Sr2Sb (I4/mmm): calculated and measured properties

### Volume
| source | value | notes |
|---|---|---|
| r²SCAN | 37.76 Å³/atom | calculated |
| LDA | 34.38 Å³/atom | calculated |
| MACE-MPA-0 (machine-learned potential) | 37.8 Å³/atom | calculated |
| rev-vdW-DF2 | 36.7 Å³/atom | calculated |
| r2SCAN+rVV10 | 37.09 Å³/atom | calculated |
| GAM | 40.05 Å³/atom | calculated |
| HSEsol | 36.46 Å³/atom | calculated |
| PET-MAD-S 1.6 (machine-learned potential) | 37.18 Å³/atom | calculated |
| GGA-PBEsol | 36.08 Å³/atom | calculated |
| expt. | 36.29 Å³/atom | diffraction |

### Lattice constant a
| source | value | notes |
|---|---|---|
| r²SCAN | 5.051 Å | calculated |
| expt. | 5.002 Å | diffraction |
| expt. | 5 Å | X-ray diffraction |

### Lattice constant c
| source | value | notes |
|---|---|---|
| r²SCAN | 17.8 Å | calculated |
| expt. | 17.405 Å | diffraction |
| expt. | 17.41 Å | X-ray diffraction |